{"compound": "ordered Cs0.75Rb0.25AsH", "space_group": "P1, #1", "system": "at 3 GPa", "method": "HSE06", "a-axis lattice constant [Å]": 6.306, "cell length b [Å]": 7.207, "cell length c [Å]": 7.213, "theoretical density [g cm⁻³]": 4.553, "mean nearest-neighbour (NN) spacing [Å]": 2.028, "minimum distance from Cs to its nearest neighbors [Å]": 2.990}
{"compound": "ordered Ti0.5Zr0.5WN2", "space_group": "Amm2, #38", "method": "PET-OMAD-S (machine-learned potential)", "remark": "without LO-TO splitting", "top zone-centre optical mode [cm-1]": 669}
{"compound": "ordered GaTe0.5S0.5", "space_group": "P63mc, #186", "system": "+2.4% biaxial strain in the (0001) plane", "method": "r²SCAN+D4", "volume [A^3/atom]": 26.8}
{"compound": "Mo4WNb", "space_group": "P3m1, #156", "method": "GGA-PBEsol", "volume [A^3/atom]": 15.7}
{"compound": "Sn4Ni", "space_group": "Fmmm, #69", "method": "r²SCAN", "enthalpy of formation [eV per atom]": -0.01}
{"compound": "GaInAuCa", "space_group": "C2/m, #12", "system": "at 3 GPa", "method": "PET-OMat-S (machine-learned potential)", "volume [A^3/atom]": 21.4}
{"compound": "Zn2AgCuRb2Se4", "space_group": "C2/m, #12", "method": "r²SCAN+D3(BJ)-ATM", "lowest optical-branch frequency at the BZ center (negative for an imaginary mode) [cm-1]": 17.68, "mean high-frequency relative permittivity": 5.109, "static refractive index n(0) averaged over directions": 2.260}
{"compound": "ZnLiCsF6", "space_group": "P312, #149", "system": "on the lattice of CsLiHgF6", "method": "r²SCAN", "mean nearest-neighbour (NN) spacing [Å]": 2.051, "⟨d⟩ from the Zn site to its 6 NNs [Å]": 1.901}
{"compound": "ZrSn2S5Se", "space_group": "P3m1", "system": "-0.8% biaxial strain in the (0001) plane", "method": "rVV10", "volume [A^3/atom]": 23.8}
{"compound": "InHfMg2", "space_group": "P4/mmm, #123", "method": "SOGGA11", "enthalpy of formation [eV per atom]": -0.10}
{"compound": "PtPdW", "space_group": "Cmcm, #63", "system": "+3.6% biaxial strain in the (100) plane", "method": "LDA", "density of states within about 0.2 eV of the Fermi energy [states/eV per atom]": 0.628, "elastic strain energy [meV atom⁻¹]": 67.38, "average in-plane stress (tensile positive) [GPa]": 19.55}
{"compound": "anatase HfO2", "system": "+1% uniaxial strain along [001]", "method": "BEEF-vdW", "volume [A^3/atom]": 14.3, "lab value": "unstrained HfO2 (P21/c): volume 11.53 Å³/atom (diffraction)"}
{"compound": "BiBaBO4", "space_group": "C2/m, #12", "method": "r²SCAN", "calculated direct gap Eg,dir [eV]": 3.769}
{"compound": "ordered CdSnS1.5Se0.5", "space_group": "R3m, #160", "method": "PET-OMAD-S (machine-learned potential)", "modulus of rigidity (Hill average) [GPa]": 23.60, "Hill Young's modulus EH [GPa]": 63.12, "stiffness matrix element C11 [GPa]": 93.34, "stiffness matrix element C12 [GPa]": 45.50, "stiffness matrix element C13 [GPa]": 53.82, "stiffness matrix element C33 [GPa]": 89.03}
{"compound": "Ni3Si", "space_group": "Pm-3m", "system": "+4.5% shear strain between [110] and [001]", "method": "HSE06", "lowest optical-branch frequency at the BZ center (negative for an imaginary mode) [cm-1]": 182.9}
{"compound": "SnPbLi2Cl6", "space_group": "R3, #146", "method": "GGA-PBEsol", "enthalpy of formation [eV per atom]": -1.42}
{"compound": "NiIrSrP2", "space_group": "I-4m2, #119", "system": "on the lattice of CaIrNiP2", "method": "PBEsol+DMFT", "maximum dynamically screened moment of a d shell in the paramagnetic state [Bohr magnetons]": 0.126, "largest instantaneous d-shell moment m_inst [Bohr magnetons]": 0.971, "quasiparticle mass enhancement": 1.155}
{"compound": "AuAgSc", "space_group": "I4mm, #107", "method": "HSE06", "lowest optical-branch frequency at the BZ center (negative for an imaginary mode) [cm-1]": 110.9}
{"compound": "VScO4", "space_group": "C2/m, #12", "method": "evGW0@r²SCAN", "calculated band-gap energy [eV]": 4.61, "lab value": "VScO4 (I41/amd): optical gap 3.49 eV (77 K, lowest band of the luminescence excitation spectrum)"}
{"compound": "In2ZnLaAg", "space_group": "I-4m2, #119", "method": "HSE06", "remark": "doubtful: it includes the strain energy of another functional's geometry", "enthalpy of formation [eV per atom]": -0.41}
{"compound": "Pt3TeO2Se3", "space_group": "Cm, #8", "method": "r²SCAN+rVV10", "mh* (harmonic average over directions) [m₀]": 0.602, "max. Γ phonon freq. (computed cell) [cm-1]": 492.4}
{"compound": "D019 Co3W", "system": "-1% uniaxial strain along [0001]", "method": "PET-OMat-S (machine-learned potential)", "remark": "without LO-TO splitting", "top zone-centre optical mode [cm-1]": 306}
{"compound": "ordered In0.5Ga0.5Ni", "space_group": "P4/mmm, #123", "method": "r²SCAN", "theoretical density [g cm⁻³]": 9.256, "mean nearest-neighbour (NN) spacing [Å]": 2.542, "a-axis lattice constant [Å]": 2.940, "cell length c [Å]": 6.266, "⟨d⟩ from the In site to its 14 NNs [Å]": 2.855}
{"compound": "Al2GaSb3", "space_group": "Imm2, #44", "method": "r²SCAN", "remark": "without LO-TO splitting", "top zone-centre optical mode [cm-1]": 318}
{"compound": "NbHf3C2N2", "space_group": "Pmm2, #25", "method": "r²SCAN+rVV10", "remark": "doubtful: it includes the strain energy of another functional's geometry", "enthalpy of formation [eV per atom]": -1.54}
{"compound": "Au2ZnSnS3Se", "space_group": "P1", "method": "GGA-PBEsol", "Debye characteristic temperature from elastic data [K]": 177.3}
{"compound": "InLaSe2", "space_group": "R-3m, #166", "method": "r²SCAN", "enthalpy of formation [eV per atom]": -1.56}
{"compound": "Ga4NP2As", "space_group": "R3m", "system": "at 6 GPa", "method": "LDA", "density of states within about 0.2 eV of the Fermi energy [states/eV per atom]": 0.057}
{"compound": "AgCuBa2N", "space_group": "P4/mmm, #123", "method": "GGA-PBEsol", "enthalpy of formation [eV per atom]": -0.28}
{"compound": "Cu3Au-type Pt3Mn", "system": "+2% biaxial strain in the (111) plane, other dimensions held", "method": "OFR2", "density of states within about 0.2 eV of the Fermi energy [states/eV per atom]": 0.809, "average Fermi velocity [10⁵ m/s]": 4.146, "spin polarisation of the electronic states near the Fermi level [%]": 17.90, "maximum local spin moment [Bohr magnetons]": 3.924, "elastic strain energy [meV atom⁻¹]": 17.95, "average in-plane stress (tensile positive) [GPa]": 9.767, "lab value": "unstrained Pt3Mn (Pm-3m): ordered moment 3.72 μB (for Mn, Mn site, incompletely ordered alloy, polarized neutron diffraction)"}
{"compound": "Ga7PSb6", "space_group": "I-4m2, #119", "method": "GGA-PBEsol", "lowest optical-branch frequency at the BZ center (negative for an imaginary mode) [cm-1]": 36.60, "orientation-averaged phonon thermal conductivity at room temperature [W/m·K]": 14.57, "lattice thermal conductivity perpendicular to the c axis at room temperature [W/m·K]": 16.64, "Tr(κL)/3 at room temperature with zero isotopic mass variance [W/m·K]": 14.83}
{"compound": "ThNa2P2", "space_group": "P-3m1, #164", "method": "PET-OMat-S+D3(BJ) (machine-learned potential)", "enthalpy of formation [eV per atom]": -0.87}